Benchmark for TbNiGe2 (Cmcm)

Volume. Calculations give 17.59 Å³/atom with DFT-r2SCAN, 17.27 Å³/atom with DFT-PBEsol, 18.07 Å³/atom with DFT-PBE and 17.26 Å³/atom with revTPSS. In the lab it is 17.06 Å³/atom (diffraction).